Simulation summary

compound  space group  case  theory  remark  result  experimental value
rhombohedral As2B5NP2  R3m, no. 160  -  PET-OMAD-S (machine-learned potential)  -  frequency of the lowest Γ-point optical mode (negative values denote imaginary frequencies) 95.21 cm-1  -
cubic AuCr4InS8  F-43m, no. 216  without spin polarization  PBE+rVV10L  -  calculated direct band gap 0.665 eV  -
tetragonal LiNPb  P42/mmc, no. 131  -  RPBE  doubtful: it includes the strain energy of another functional's geometry  ΔE_f 0.3 eV per atom  -
rhombohedral Hf3N8Si3  R3, no. 146  uniaxial [0001] strain of +0.75%  PET-MAD-S 1.6+D3(BJ) (machine-learned potential)  -  average volume per atom 11 Å³/atom  -
trigonal titanium(IV) sulfide (TiS2)  P-3m1, no. 164  -  PBE+D3(BJ)  -  cell length a 3.357 angstrom; unit-cell edge length c 5.511 angstrom; ρ 3.458 g/cc; avg. NN distance r_NN 2.408 angstrom; shortest Ti–neighbor distance in the first coordination shell 2.408 angstrom; longest Ti–X distance (X = first-shell neighbor) 2.408 angstrom  a = 3.405 Å (CdI2 type), density 3.22 g/cm³ (hexagonal)
titanium mononitride (TiN)  -  -  MS2  -  electronic DOS in a window of about ±0.2 eV centered on the Fermi energy 0.401 states/eV per atom; average band velocity magnitude at E_F 7.470 10⁵ m/s  -
cubic BaBiNaO6Sn  F-43m, no. 216  -  HSE03  -  calculated band gap E_g 0.0 eV  -
hexagonal yttrium disilicide (YSi2)  P6/mmm, no. 191  -  GGA-PBEsol  -  average volume per atom 19 Å³/atom  volume 17.71 Å³/atom (diffraction)